DFT results

| compound | space group | theory | result | lab value |
|---|---|---|---|---|
| tetragonal Hf2 In1 Sb3 | P-4m2 | DFT-r2SCAN | imaginary part of the interband dielectric function at 0.5 eV 36; imaginary part of the interband dielectric function at 0.75 eV 29; imaginary part of the interband dielectric function at 1 eV 22; imaginary part of the interband dielectric function at 1.25 eV 16; imaginary part of the interband dielectric function at 1.5 eV 13; imaginary part of the interband dielectric function at 2 eV 13 | - |
| hexagonal Sc3 Sn1 | P6$_3$/mmc | DFT-r2SCAN | D(E$_F$) with spin-orbit interaction 0.50 per eV per atom | - |
| hexagonal Ir3 Rh2 Y1 | P6/mmm | DFT-r2SCAN | plasma frequency 5.49 eV; square root of the mean-square Fermi velocity 4.32 ×10⁵ m/s; figure of merit ρ$_{0λ}$ 7.67 ×10⁻¹⁶ Ω m²; ω$_p$,min 5.24 eV; maximum plasma energy ħω_p 5.97 eV; figure of merit ρλ along the optimal transport axis 6.03 ×10⁻¹⁶ Ω m² | - |
| orthorhombic Cs1 Np1 Pt1 S3 | Cmcm | r2SCAN+rVV10 | shortest Pt–S distance 2.36 angstrom; shortest Np–S distance 2.71 angstrom; shortest Cs–S distance 3.48 angstrom | - |
| cubic B1 Ru6 Ta2 | Fm-3m | DFT-r2SCAN | real part of the dielectric function at 633 nm 21; ε″(633 nm) 23 | - |
| tetragonal vanadium arsenide | I4$_1$md | DFT-HSE06 | calculated band gap 0.00 eV | VAs (Pnma): band gap 0 eV (metallic, no gap) |
| tetragonal In3 Tl1 Y4 | P4/mmm | DFT-r2SCAN | number of 5s electrons per indium atom in filled states 1.2; occupied In 5s band centre relative to E$_F$ -5.94 eV; number of 5p electrons per indium atom in filled states 2.2; occupied In 5p band centre relative to E$_F$ -2.26 eV | - |
| FeF4 | P212121 | r2SCAN+U | magnetic moment per atom 0.80 Bohr magnetons per atom | - |